Simulation summary

Q: What does the RPA on formation and cohesion (on r2SCAN's orbitals) give for ZrTi2H4 (space group I41/a) (remark: from hcp Zr and hcp Ti)?
A: The ACFDT-RPA formation energy is -0.42 eV per atom.

Task: estimate the the RPA on formation and cohesion (on r2SCAN's orbitals) result for lead hexafluorozirconate (space group Cmme) (remark: from hcp Zr).
Answer: ACFDT-RPA formation energy -3.38 eV per atom

Q: What does the RPA on formation and cohesion (on r2SCAN's orbitals) give for MgIn2GeN4 (space group I-42m) (remark: from fcc In)?
A: The ACFDT-RPA formation energy is -0.33 eV per atom.

Q: What does the RPA on formation and cohesion (on r2SCAN's orbitals) give for LaCu4Si3 (space group P4/mmm)?
A: The ACFDT-RPA formation energy is -0.309 eV per atom.

Task: estimate the the RPA on formation and cohesion (on r2SCAN's orbitals) result for Sc2GeSe (space group I41/amd).
Answer: ACFDT-RPA formation energy -1.35 eV per atom and RPA atomization energy per atom 4.88 eV per atom

Task: estimate the the RPA on formation and cohesion (on r2SCAN's orbitals) result for C15 ZrMo2 (space group Fd-3m) (remark: from hcp Zr).
Answer: ACFDT-RPA formation energy -0.127 eV per atom
Experiment gives it a formation enthalpy of -17.4 kJ/mol (powder, high-temperature direct synthesis calorimetry).

Q: What does the RPA on formation and cohesion (on r2SCAN's orbitals) give for tetragonal rutile tin dioxide (remark: from white Sn)?
A: The ACFDT-RPA formation energy is -1.95 eV per atom.
Experimentally, it has a formation enthalpy of -138.8 kcal/mol (rutile).

Q: What does the RPA on formation and cohesion (on r2SCAN's orbitals) give for Li4B2O5 (space group Pca21)?
A: The ACFDT-RPA formation energy is -2.427 eV per atom and the RPA atomization energy per atom is 5.08 eV per atom.